DFT results

Formula	Symmetry	System	Method	Remark	Result	experimental value
In3Ga2N5	Cm	-	DFT-r2SCAN	-	lattice parameter a 5.879 Å; lattice constant b 3.395 Å; c 14.11 Å	-
AlVNb2O8	Cm	-	DFT-PBEsol	-	magnetic moment per atom 0.17 μB/atom	-
calcium platinum aluminum germanide CaPt2AlGe	P4/nmm, #129	-	DFT-r2SCAN	-	lattice parameter a 4.176 Å; c 10.65 Å	-
barium palladium zinc antimonide BaPdZnSb2	P4/nmm, #129	(110) surface, film thickness 4.8 Å	DFT-HSE06	-	work function Φ 3.46 eV	-
lanthanum scandium selenide LaScSe2	-	(11-20) thin film, about 12 Å thick, orientation given in the ordered crystal's axes, with yttrium in place of the outermost lanthanum	DFT-PBEsol	-	average DOS within approximately ±0.2 eV of the Fermi level 0.530 states/eV per atom	-
HfNi2B2	I4/mmm	(100) surface, 6.8 Å film	DFT-HSE06	-	calculated E_gap 0.00 eV	-
Mn7FeAl8 intermetallic	I4/mmm, #139	dopants close together	DFT-HSE06	doubtful: it includes the strain energy of another functional's geometry	energy change ΔE on forming the pair from isolated defects -0.196 eV	-
ordered Cd0.25Zn0.75O	I-42m, #121	Sb on the Cd site, 1 out of 4	r2SCAN+SOC	-	calculated largest spacing between adjacent energy levels near the Fermi level 0.842 eV; calculated occupied-unoccupied gap 0.000 eV	Cd0.25Zn0.75O (alloy, P63mc): band gap 2.46 eV (film, near-band-edge luminescence)
ScZrPd4Ga2	P-6m2	Au substituting for Pd (next to 3 Ga, 4 Pd, 3 Sc and 1 Zr), 1 in 16	DFT-HSE06	-	energy of substitution 0.58 eV	-
calcium lanthanum bismuth oxide Ca2LaBiO6	R-3, #148	-	SevenNet-l3i5 (machine-learned potential)	-	Hill-averaged shear modulus G_H 52.01 GPa; Young's modulus (Voigt–Reuss–Hill average) 132.8 GPa; C11 186.4 GPa; C12 82.40 GPa; C13 55.55 GPa; C33 147.3 GPa	-
scandium nickel silicide Sc2Ni2Si	Immm, #71	-	DFT-r2SCAN	-	lattice parameter a 3.916 Å; lattice constant b 4.972 Å; c 7.836 Å; density 5.125 g/cm³; average nearest-neighbor distance ⟨d_NN⟩ 2.483 Å; closest atom–atom distance 2.341 Å	-
La2Y3 intermetallic	R-3m, #166	(10-11) surface, film thickness 9.3 Å	DFT-HSE06	-	calculated E_gap 0.00 eV	-
bismuth telluride BiTe2	C2/m, #12	neutral Bi-on-Te antisite defect (site 4 of 4), supercell size: 36 atoms, chemical potential limit: Te-rich	rVV10	-	formation energy E_f 0.83 eV	-
magnesium ruthenium cobalt antimonide Mg2RuCoSb2	C2/c, #15	neutral Co vacancy, 24-site supercell, all Δμ = 0 relative to the elemental phases	SOGGA	doubtful: it includes the strain energy of another functional's geometry	formation energy E_f 0.26 eV	-
NiAu2In intermetallic	I4/mmm, #139	(100) surface, film thickness 4.0 Å	DFT-r2SCAN	-	work function Φ 4.48 eV	-
GeSeTe	I2_12_12_1, #24	-	GW (G₀W₀@r2SCAN)	-	calculated E_gap 1.13 eV	-
La3YSb3Bi	Immm, #71	-	DFT-HSE06	-	calculated E_gap 0.00 eV	-
monoclinic LaTaO4	-	-	r2SCAN+rVV10	-	ΔE_f -3.57 eV/atom	-
lead tin sulfide Pb2SnS3	Pmmn, #59	-	DFT-r2SCAN	-	atomic volume 26.6 Å³/atom	-
Ti3Au5	P4/mmm	-	r2SCAN+SOC	-	average DOS within approximately ±0.4 eV of the Fermi level 0.650 states/eV per atom; maximum spin magnetic moment on a single atom 0.697 μ_B; maximum absolute m_orb over all atomic sites 0.056 μ_B	-
CoAl2Si2	C2/m	(010) surface, 7.3 Å film	vdW-DF3-opt1	doubtful: it includes the strain energy of another functional's geometry	surface energy per unit area 1.49 J/m^2	-
orthorhombic ZnSiN2	Pna2_1, #33	Te on the Zn site, 1 out of 8	DFT-HSE06	-	lattice parameter a 5.294 Å; lattice constant b 6.370 Å; c 5.086 Å; relative change in mean atomic volume 4.135 %	-
K4HClBr2	P2/m, #10	neutral Cu at an interstitial site, 32 atoms per supercell	MS0	-	total spin moment per cell 1 μ_B; maximum spin magnetic moment on a single atom 0.257 μ_B	-
ordered Mn2Ga0.5Al2.5	C2/m, #12	-	TASK	-	average DOS within approximately ±0.2 eV of the Fermi level 0.382 states/eV per atom; spin polarization ratio near the Fermi energy -25.10 %; maximum spin magnetic moment on a single atom 3.434 μ_B	-
Ti5Se2S2	C2/m	-	LAK	-	average DOS within approximately ±0.4 eV of the Fermi level 0.703 states/eV per atom	-
EuCdPb	P63mc	-	DFT-PBEsol	-	spin polarization ratio near the Fermi energy 92.27 %; maximum spin magnetic moment on a single atom 6.887 μ_B	-
TiRhCuSn intermetallic	F-43m, #216	-	DFT-r2SCAN	-	ΔE_f -0.48 eV/atom	-
strontium vanadium oxide SrV2O6	C2/c, #15	(001) surface, film thickness 11.2 Å	PBEsol+U	-	VBM depth below vacuum 6.29 eV	-
Ag2CuPTe4	I-4, #82	Cd on the Ag site (site 2 of 2), 1 out of 8	DFT-HSE06	-	calculated largest spacing between adjacent energy levels near the Fermi level 0.254 eV; calculated occupied-unoccupied gap 0.000 eV	-
scandium silver arsenide ScAgAs2	-	(101) thin film, about 11 Å thick, orientation given in the ordered crystal's axes, with lithium in place of the outermost silver	DFT-r2SCAN	-	average DOS within approximately ±0.2 eV of the Fermi level 0.377 states/eV per atom	-
Sc3In3Ga2N8	Cm	neutral Ga vacancy (5-fold site), 48-atom cell	DFT-r2SCAN	-	average outward displacement of the defect's nearest neighbors 0.255 Å; greatest distance moved by any host atom 0.282 Å	-
stannite Cu2CdGeS4	-	B on the Ge site, 1 out of 4	DFT-HSE06	-	calculated largest spacing between adjacent energy levels near the Fermi level 1.814 eV; calculated occupied-unoccupied gap 0.000 eV	undoped Cu2CdGeS4 (orthorhombic wurtzite-like, Pmn21): band gap 2.05 eV (quoted from earlier experiment)